When MgVI4 [R-3m] (+1.2% uniaxial strain along [11-20]) is calculated with r2SCAN+D3(BJ), the V/N is 33.6 Å³/atom.
We ran r2SCAN+D3(BJ) on CaMgMoO6Sr [No. 216] and found that its V/N is 11.9 Å³/atom.
We ran GFN1-xTB (tight binding) on AsGa2InP2 [No. 119] (P = 1 GPa) and found that its V/N is 23.3 Å³/atom.
When NbVO5 [Ama2] is calculated with r2SCAN+D3(BJ)-ATM, the V/N is 20.1 Å³/atom.
When IrLaPdTi2 [No. 107] is calculated with vdW-DF-cx, the V/N is 20.0 Å³/atom.
When CsN4RbV2 [No. 216] (uniaxial strain ∥ [110]: -1%) is calculated with r2SCAN meta-GGA, the V/N is 17.7 Å³/atom.
When Ta4Ti3 [No. 191] is calculated with rVV10, the V/N is 18.0 Å³/atom.
We ran PET-MAD-S 1.6 (machine-learned potential) on Cu2CdPbS4 [I-42m] and found that its V/N is 22.0 Å³/atom.
We ran r2SCAN meta-GGA on Ba4P2IBr [P2/m] and found that its V/N is 39.3 Å³/atom.
We ran PET-OMat-S (machine-learned potential) on Ag4Au [No. 87] and found that its V/N is 17.8 Å³/atom.
In the lab, BaCu2S2 (Pnma) shows a volume of 19.67 Å³/atom (diffraction). When BaCu2S2 [P-3m1] is calculated with HSE06 hybrid DFT, the V/N is 20.5 Å³/atom.
We ran DFT (PBEsol) on Bi2GaIn [No. 160] and found that its V/N is 34.8 Å³/atom.
We ran DFT (PBEsol) on AlNi2Si2 [No. 164] and found that its V/N is 12.5 Å³/atom.
We ran PET-OMat-S (machine-learned potential) on Ca4ClIP2 [No. 166] and found that its V/N is 27.9 Å³/atom.
When unstrained AlCuSe2 (I-42d) is measured, the volume is 21.54 Å³/atom (diffraction). We ran SevenNet-0 (machine-learned potential) on chalcopyrite AlCuSe2 ((100) biaxial strain, ε = +1%) and found that its V/N is 22.4 Å³/atom.
When GeTe (Fm-3m) is measured, the volume is 26.81 Å³/atom (diffraction). We ran rVV10 on GeTe [P3m1] and found that its V/N is 32.1 Å³/atom.
When SSeSi [No. 65] (P = 8 GPa) is calculated with optPBE-vdW, the V/N is 20.3 Å³/atom.
We ran EAM (force field) on AgPt4Ti5 [No. 47] and found that its V/N is 16.4 Å³/atom.
We ran r2SCAN+D3(BJ) on Ag6As2O6SSe [No. 146] and found that its V/N is 17.0 Å³/atom.
We ran MACE-MPA-0 (machine-learned potential) on Ag2CuMo2 [No. 107] (uniaxial strain ∥ [001]: +2.4%) and found that its V/N is 15.8 Å³/atom.
We ran r2SCAN+D3(BJ) on C6NbSi3Ta2 [No. 156] and found that its V/N is 12.1 Å³/atom.
We ran SCAN on SrMg2InAl [I4mm] and found that its V/N is 26.5 Å³/atom.
We ran r2SCAN meta-GGA on SnSi3 [P3m1] (at 1 GPa) and found that its V/N is 23.2 Å³/atom.
Experiment gives F2OSe (Pca21) at ambient pressure a volume of 16.44 Å³/atom (diffraction). We ran HSE06+D3(BJ) on F2OSe [No. 1] (P = 1 GPa) and found that its V/N is 15.9 Å³/atom.